- ordered AlP0.5As0.25Sb0.25 in R3m, Sb-site Te (Te_Sb), 1 in every 4 substituted: PBE+D3 calculated largest energy gap near the Fermi level 0.623 eV, calculated HOMO-LUMO gap 0.000 eV
- 3C-silicon carbide in F-43m, Si-site Sb (Sb_Si), 1 in every 16 substituted: HSE06 hybrid DFT calculated largest energy gap near the Fermi level 2.102 eV, calculated HOMO-LUMO gap 0.000 eV; vs experimental value: undoped SiC (β, sphalerite, F-43m): band gap = 2.3 eV (298 K)
- InGaZnO4 (IGZO) in R3m, neutral vacancy on the O sublattice (V_O) (next to 1 Ga and 3 In), simulation box of 28 atoms: HSE06@PBE (remark: doubtful) calculated largest energy gap near the Fermi level 1.623 eV; vs experimental value: undoped InGaZnO4 (R-3m): band gap = 3.27 eV (powder, optical gap)
- ordered Mg0.5Cd0.5Te in P-4m2, Mg-site Li (Li_Mg), 1 in every 8 substituted: TPSS calculated largest energy gap near the Fermi level 1.787 eV, calculated HOMO-LUMO gap 0.000 eV
- PtNa2C2 in P-3m1, neutral Na interstitial (Na_i), simulation box of 30 atoms: r2SCAN+rVV10 calculated largest energy gap near the Fermi level 0.335 eV, calculated HOMO-LUMO gap 0.000 eV
- KSbS2 in C2/c, neutral S-on-Sb antisite, 32-atom cell: SCAN calculated largest energy gap near the Fermi level 0.822 eV, calculated HOMO-LUMO gap 0.621 eV; vs experimental value: undoped KSbS2 (C2/c): band gap = 1.67 eV (polycrystal, 300 K, database entry flagged as not calculated)
- ordered MgSn0.5Si0.5N2 in I-4, neutral Mg antisite on the Si site (Mg_Si), simulation box of 40 atoms: r2SCAN meta-GGA calculated largest energy gap near the Fermi level 2.316 eV, calculated HOMO-LUMO gap 0.000 eV
- alpha-beryllium sulphate, neutral Be interstitial (Be_i), simulation box of 30 atoms: PBE0@PBE calculated largest energy gap near the Fermi level 7.305 eV, calculated HOMO-LUMO gap 7.305 eV